{"formula": "trigonal HfTi3Bi2P2", "sg": "P3m1, No. 156", "xc": "r2SCAN", "lattice constant a [Å]": 3.719, "lattice constant c [Å]": 12.97, "density [g/cm³]": 8.574, "mean distance to the nearest neighbour [Å]": 2.583}
{"formula": "Ca2Rh3Zn", "sg": "R-3m", "case": "+2% uniaxial strain along [0001]", "xc": "r2SCAN", "lattice constant a [Å]": 5.413, "lattice constant c [Å]": 12.69, "density [g/cm³]": 7.027, "mean distance to the nearest neighbour [Å]": 2.779, "shortest distance from Zn to its first shell of neighbours [Å]": 2.630, "longest distance from Zn to its first shell of neighbours [Å]": 2.630}
{"formula": "tetragonal SrRhNiBiSb", "sg": "P4/nmm, No. 129", "xc": "r2SCAN", "lattice constant a [Å]": 4.616, "lattice constant c [Å]": 10.43, "density [g/cm³]": 8.666, "mean distance to the nearest neighbour [Å]": 2.753, "shortest distance from Bi to its first shell of neighbours [Å]": 2.693, "longest distance from Bi to its first shell of neighbours [Å]": 2.693}
{"formula": "orthorhombic Sr2Cu2O5", "sg": "Pbam, No. 55", "case": "-2% uniaxial deformation along [001]", "lab value": "Sr2Cu2O5 (Pbam): a = 5.424, b = 10.837, c = 3.731 Å (powder X-ray diffraction, on the paper's own axes)", "xc": "r2SCAN", "lattice constant a [Å]": 5.513, "lattice constant b [Å]": 10.98, "lattice constant c [Å]": 3.629, "density [g/cm³]": 5.781, "mean distance to the nearest neighbour [Å]": 2.018, "shortest distance from O to its first shell of neighbours [Å]": 1.847}
{"formula": "Ca2YPt2PdGa3", "sg": "Amm2", "case": "at 3 GPa", "xc": "r2SCAN", "lattice constant a [Å]": 3.882, "lattice constant b [Å]": 12.40, "lattice constant c [Å]": 7.153, "density [g/cm³]": 8.440, "mean distance to the nearest neighbour [Å]": 2.742, "mean distance from the Y site to its 15 nearest neighbours [Å]": 3.238}
{"formula": "trigonal Hg3ZnS2Se2", "sg": "P3m1, No. 156", "xc": "r2SCAN", "lattice constant a [Å]": 4.164, "lattice constant c [Å]": 13.92, "density [g/cm³]": 7.066, "mean distance to the nearest neighbour [Å]": 2.526, "shortest distance from Zn to its first shell of neighbours [Å]": 2.449, "longest distance from Zn to its first shell of neighbours [Å]": 2.481}
{"formula": "HfTi3Se8", "sg": "C2/m", "xc": "r2SCAN", "lattice constant a [Å]": 11.59, "lattice constant b [Å]": 7.267, "lattice constant c [Å]": 6.474, "density [g/cm³]": 5.812, "mean distance to the nearest neighbour [Å]": 2.523, "β of the conventional cell [°]": 90.10}
{"formula": "monoclinic Ti3NbAl8", "sg": "Cm, No. 8", "case": "+2% uniaxial deformation along [010]", "xc": "r2SCAN", "lattice constant a [Å]": 7.775, "lattice constant b [Å]": 8.128, "lattice constant c [Å]": 6.353, "density [g/cm³]": 3.931, "mean distance to the nearest neighbour [Å]": 2.712, "shortest distance from Ti to its first shell of neighbours [Å]": 2.697}
{"formula": "rock-salt YN", "case": "biaxial ε∥ = -1%, (111) plane", "lab value": "unstrained YN (NaCl type, Fm-3m): a = 4.877 Å (296 K); unstrained YN (cubic, Fm-3m): density 5.9 g/cm³ (theoretical density)", "xc": "HSE06", "lattice constant a [Å]": 4.857, "density [g/cm³]": 5.968, "mean distance to the nearest neighbour [Å]": 2.428, "shortest distance from Y to its first shell of neighbours [Å]": 2.428, "longest distance from Y to its first shell of neighbours [Å]": 2.428, "strain normal to the (111) plane [%]": 0.462}
{"formula": "triclinic C7H6N4S", "sg": "P-1, No. 2", "xc": "r²SCAN+D3(BJ)", "remark": "doubtful: two programs disagree under rVV10", "lattice constant a [Å]": 3.817}
{"formula": "antifluorite Rb2O", "lab value": "a = 6.742 Å (cubic), density 4 g/cm³", "xc": "HSE06", "lattice constant a [Å]": 6.774, "density [g/cm³]": 3.995, "mean distance to the nearest neighbour [Å]": 2.933, "shortest distance from Rb to its first shell of neighbours [Å]": 2.933, "longest distance from Rb to its first shell of neighbours [Å]": 2.933}
{"formula": "monoclinic CoSb2MnO6", "sg": "C2/c, No. 15", "xc": "PBE+U", "lattice constant a [Å]": 9.554, "lattice constant b [Å]": 6.270, "lattice constant c [Å]": 9.266, "β of the conventional cell [°]": 102.0}